Computed values

sphalerite (zinc monosulfide) was studied in GGA-PBEsol, where its directionally averaged hole effective mass (harmonic mean) equals 0.355 m_0. Measurements on ZnS (F-43m) find a hole mass of 0.59 m_e (zincblende, 300 K).
tetragonal NbSiAs in P4/nmm (biaxial ε∥ = -1%, (001) plane) was studied in r²SCAN, where its calculated Eg equals 0.00 eV. In experiments on unstrained NbSiAs (P4/nmm), the band gap is 0 eV (a metal, no gap).
Within GGA-PBEsol, delafossite copper indium oxide in R-3m (under 6 GPa pressure) is found to have a mean atomic volume of 13.1 Å³/atom. As measured, CuInO2 (R-3m) at ambient pressure has a volume of 13.60 Å³/atom (diffraction).
theta-tantalum(III) nitride was studied in LDA, where its electronic DOS in a window of about ±0.2 eV centered on the Fermi energy equals 0.038 states/eV per atom.
rocksalt titanium(III) nitride (+1.2% strain applied along the [001] axis) was studied in GGA-PBEsol, where its ρλ figure of merit for basal-plane transport equals 5.924 10⁻¹⁶ Ω m², its product of resistivity and electron mean free path along the c direction equals 5.986 10⁻¹⁶ Ω m², its strain energy per atom equals 2.527 meV per atom and its uniaxial stress σ (positive in tension) equals 7.003 GPa.
rocksalt lithium fluoride was studied in GGA-PBEsol, where its Hill-averaged Poisson ratio equals 0.210, its polycrystalline longitudinal elastic wave velocity vl equals 7.293 km s⁻¹, its transverse sound velocity vt of the polycrystalline aggregate equals 4.420 km s⁻¹ and its θD from the mean sound velocity equals 726.0 K. In the lab, it shows a Poisson's ratio of 0.22 (rocksalt, single crystal), a longitudinal speed of sound of 7.2 km/s (298 K), a transverse speed of sound of 4.31 km/s and a Debye temperature of 730 K (calorimetric, near 0 K, from T^3 law).
Within r²SCAN, fluorite-type gold dialuminide is found to have a resistivity ρ at 300 K of 6.0 μΩ·cm. As measured, it has a resistivity of 8 μΩ cm (295 K, quoted from Jan et al.).
Within GW (G0W0 from PBE), rock-salt NaCl in Fm-3m is found to have a calculated min. direct gap of 8.070 eV. In experiments on it, the band gap is 8.7 eV (single crystal, direct).